Formula & Space group & System & Functional & Result & expt. \\
\hline
Li2Fe2PAs & P4mm, No. 99 & Mg(Li) center (next to 4 As, 4 Fe and 1 P), 12.5% Mg & DFT (PBEsol) & lattice constant a 3.729 Å; lattice constant c 5.932 Å; mean distance from the doped site to its 9 nearest neighbours 2.761 Å; change in volume per atom 0.542 % & - \\
Mn5O8 & C2/m, No. 12 & Fe(Mn) center (site 1 of 3), 1 in 10 & DFT (PBE) & lattice constant a 9.779 Å; lattice constant b 5.714 Å; lattice constant c 4.931 Å; mean distance from the doped site to its 5 nearest neighbours 2.033 Å; change in volume per atom -0.391 % & - \\
BaSrTi2O6 (BST50) & P4mm, No. 99 & P(O) center (site 2 of 4), 1 in 24 & DFT (PBE) & lattice constant a 3.949 Å; lattice constant c 8.666 Å; mean distance from the doped site to its nearest neighbour 2.269 Å; change in volume per atom 5.165 % & - \\
InCoO3 & P63/mmc & - & DFT (PBE) & lattice constant a 3.323 Å; lattice constant c 11.97 Å & - \\
Ba2BiSbO6 & P4/mmm, No. 123 & - & DFT (PBEsol) & lattice constant a 4.299 Å; lattice constant c 8.561 Å; density 7.360 g/cm³; mean distance to the nearest neighbour 2.282 Å; mean distance from Bi to its 6 nearest neighbours 2.190 Å & - \\
SnSi7 & Amm2 & Al substituting for Sn, 1 in 4 & DFT (r2SCAN) & lattice constant a 3.901 Å; lattice constant b 7.881 Å; lattice constant c 11.18 Å; mean distance from the doped site to its 4 nearest neighbours 2.412 Å; change in volume per atom -1.165 % & - \\
LiNCO & Cm, No. 8 & - & DFT (PBE) & lattice constant a 5.716 Å; lattice constant b 3.299 Å; lattice constant c 5.149 Å; density 1.800 g/cm³; mean distance to the nearest neighbour 1.446 Å; mean distance from Li to its 6 nearest neighbours 2.247 Å & - \\
Ge3Sn & R3m & - & DFT (PBE) & lattice constant a 4.237 Å; lattice constant c 20.80 Å; density 5.184 g/cm³; mean distance to the nearest neighbour 2.548 Å; shortest distance between two atoms other than H 2.495 Å & - \\
tetragonal lead titanate & - & under +2% of biaxial strain in the (001) plane & DFT (PBEsol) & lattice constant a 3.952 Å; lattice constant c 4.032 Å & unstrained PbTiO3 (tetragonal perovskite, P4mm): a = 3.902, c = 4.156 Å (single crystal, 298 K, neutron diffraction) \\
BaI2 & P31m & - & DFT (PBE) & lattice constant a 9.255 Å; lattice constant c 5.266 Å & - \\
vacancy-ordered double perovskite rubidium hexachloropalladate & Fm-3m, No. 225 & - & DFT (r2SCAN) & lattice constant a 9.940 Å & a = 9.87 Å (cubic) \\
Co4SiGe3 & R3, No. 146 & Bi(Si) center, 1 in 4 & DFT (PBE) & lattice constant a 6.572 Å; lattice constant c 8.065 Å; mean distance from the doped site to its 13 nearest neighbours 2.788 Å; change in volume per atom 4.275 % & - \\
NbTaO4 & Cm, No. 8 & - & PBE+D3(BJ) & lattice constant a 9.906 Å; lattice constant b 2.938 Å; lattice constant c 5.174 Å; density 7.567 g/cm³; mean distance to the nearest neighbour 2.028 Å; β of the conventional cell 100.1 ° & - \\
stishovite (silica) & - & - & DFT (LDA) & lattice constant a 4.163 Å; lattice constant c 2.673 Å; density 4.308 g/cm³; mean distance to the nearest neighbour 1.760 Å; shortest distance between two atoms 1.760 Å & a = 4.179, c = 2.665 Å (powder), density 4.287 g/cm³ (stishovite) \\
MgCu2-type cerium dialuminide & - & Zr(Ce) center, 25% Zr & DFT (PBEsol) & lattice constant a 7.773 Å; mean distance from the doped site to its 16 nearest neighbours 3.242 Å; change in volume per atom -3.791 % & - \\
WTiSi2 & P-6m2, No. 187 & Hf(W) center, 1 in 9 & DFT (PBE) & lattice constant a 2.966 Å; lattice constant c 7.963 Å; mean distance from the doped site to its 6 nearest neighbours 2.688 Å; change in volume per atom 1.138 % & - \\